First-principles data

r2SCAN+rVV10 predicts that FeCs$_3$S$_5$ (space group C2/m, no. 12) has a ρ of 3.51 g/cc, an energy relative to competing phases of 35 meV atom⁻¹ and a cohesive energy (E$_{coh}$) of 3.53 eV per atom.
r2SCAN predicts that PtGd (space group Cmcm, no. 63) has a largest site-resolved magnetic moment of 7.11 μ_B, a net magnetization of 1.90 T, an absolute spin polarisation at the Fermi level of 13 % and an energy by which FM order is favored over the best competing order of 12 meV per magnetic atom. In experiments on PtGd (Pnma), the saturation moment per atom is 3.35 μB (polycrystal, 4.2 K, spontaneous magnetization).
r2SCAN+rVV10 predicts that Ni$_3$Ca$_4$C$_8$ (space group R$\bar{3}$m, no. 166) (no spin) has a formation enthalpy of 0.12 eV per atom.
PBE predicts that Ta$_2$CaO$_6$ (space group P$\bar{3}$1m, no. 162) has a formation enthalpy of -2.99 eV per atom.
LDA against the same structure gives KAlS$_2$O$_8$ (space group P$\bar{3}$m1, no. 164) (compare: structure) a total energy in the local density approximation minus that of the lower structure in the attempt's report of 36 meV atom⁻¹.
HSE06+D3 gives PbKF$_3$ (space group R3c, no. 161) a calculated VBM–CBM gap of 5.31 eV.
DD-r2SCANH with spin-orbit coupling predicts that SnCs$_2$I$_2$Br$_4$ (space group Imm2, no. 44) has a calculated VBM–CBM gap of 2.16 eV. Measurements on SnCs2I2Br4 (alloy, Fm-3m) find a band gap of 1.63 eV (film, from diffuse reflectance spectra).
r2SCAN predicts that Si$_3$O$_4$F$_4$ (space group I$\bar{4}$2d, no. 122) has a formation enthalpy of -3.18 eV per atom.
a learned potential, which relaxed it where DFT didn't gives SnAuRb$_3$O$_5$ (space group P$\bar{1}$, no. 2) a MLIP-optimized volume of 20.11 Å^3/atom, a formation energy ΔE$_f$ predicted by a machine-learned interatomic potential (MLIP) for its own relaxed structure of -1.416 eV per atom and a distance to the convex hull for the structure optimised solely with a machine-learnt potential of 38 meV atom⁻¹.
r2SCAN predicts that Co$_4$Mn$_4$N (space group I4/mmm, no. 139) has a ρ of 7.73 g/cc, a cohesive energy (E$_{coh}$) of 4.23 eV per atom and a Fermi-level density of states of 0.54 per eV per atom.
r2SCAN+U+rVV10 gives CrMgRb$_2$Cl$_6$ (space group P4/mmm, no. 123) (remark: the magnetic order is undecided) a magnetization M of 0.40 μ_B/atom.
r2SCAN predicts that CrH$_2$ (space group Pnma, no. 62) has a formation enthalpy of 0.06 eV per atom.
r2SCAN+U predicts that NiKO$_2$ (space group C2/c, no. 15) has a formation enthalpy of -1.23 eV per atom.
PBEsol+U+V gives thortveitite-type Co$_2$P$_2$O$_7$ a fraction of d character at the top of the valence band in PBEsol+U+V of 8 %, an average linear-response Hubbard U of 7.90 eV and a mean extended Hubbard parameter V for metal–ligand pairs (linear response) of 1.02 eV.
PBEsol predicts that U$_3$Na$_2$F$_{12}$ (space group P3, no. 143) has a V/N of 14.0 Å^3/atom.
r2SCAN predicts that Ti3Te (space group I4/mcm) has a magnetization M of 0.00 μ_B/atom.
PBE predicts that rhombohedral AlSmO$_3$ has a formation enthalpy of -3.24 eV per atom. Measurements on AlSmO3 (perovskite, Pnma) find a formation enthalpy of -1790 kJ/mol (298 K).
r2SCAN gives Ac2CuO4 (space group I4/mmm) a magnetization M of 0.00 μ_B/atom.
r2SCAN predicts that bcc Ra has a formation enthalpy of 0.00 eV per atom.
PBEsol predicts that PtBaSbH (space group P3m1, no. 156) has a calculated VBM–CBM gap of 0.00 eV.
r2SCAN gives IrFe$_4$MnHf$_2$ (space group Fd$\bar{3}$m, no. 227) a calculated VBM–CBM gap of 0.00 eV.
r2SCAN+rVV10 gives KVTe2 (space group P-3m1) (remark: the magnetic order is undecided) a largest site-resolved magnetic moment of 2.23 μ_B, a net magnetization of 0.20 T, an absolute spin polarisation at the Fermi level of 92 % and an energy by which FM order is favored over the best competing order of 2 meV per magnetic atom.
PBE gives PuSc2Ru (space group Cmmm) a formation enthalpy of -0.28 eV per atom.
r2SCAN gives InYLi$_2$O$_4$ (space group I$\bar{4}$m2, no. 119) a V/N of 11.7 Å^3/atom.
HSE06 gives NbAcO$_4$ (space group Cmc2$_1$, no. 36) a calculated minimum vertical gap between the valence and conduction bands of 4.49 eV, a ρ of 7.52 g/cc and an energy relative to competing phases of 25 meV atom⁻¹.
r2SCAN+D4 predicts that 1T-PtTe$_2$ has a ρ of 9.91 g/cc, an energy relative to competing phases of -81 meV atom⁻¹ and a Fermi-level density of states of 0.40 per eV per atom. Experimentally, it has a density of 10.16 g/cm³ (moncheite).
r2SCAN+rVV10 predicts that Hg$_3$B$_4$O$_8$ (space group P$\bar{1}$, no. 2) has a formation enthalpy of -1.83 eV per atom.
r2SCAN+U predicts that Mn$_7$SiO$_{12}$ (space group P4$_2$/nmc, no. 137) has a magnetization M of 1.45 μ_B/atom.
PBE gives RbNaSe (space group Pnma) a ρ of 3.34 g/cc, an energy relative to competing phases of 14 meV atom⁻¹ and a cohesive energy (E$_{coh}$) of 2.58 eV per atom.
PBE gives PbIr$_3$RhB$_4$ (space group P$\bar{1}$, no. 2) a V/N of 13.1 Å^3/atom.
PBE gives TlAgTh (space group P6$_3$mc, no. 186) a formation enthalpy of -0.16 eV per atom.
r2SCAN gives SnRhSr (space group P4/nmm, no. 129) a shear modulus of 27 GPa and a Young's modulus of 68 GPa.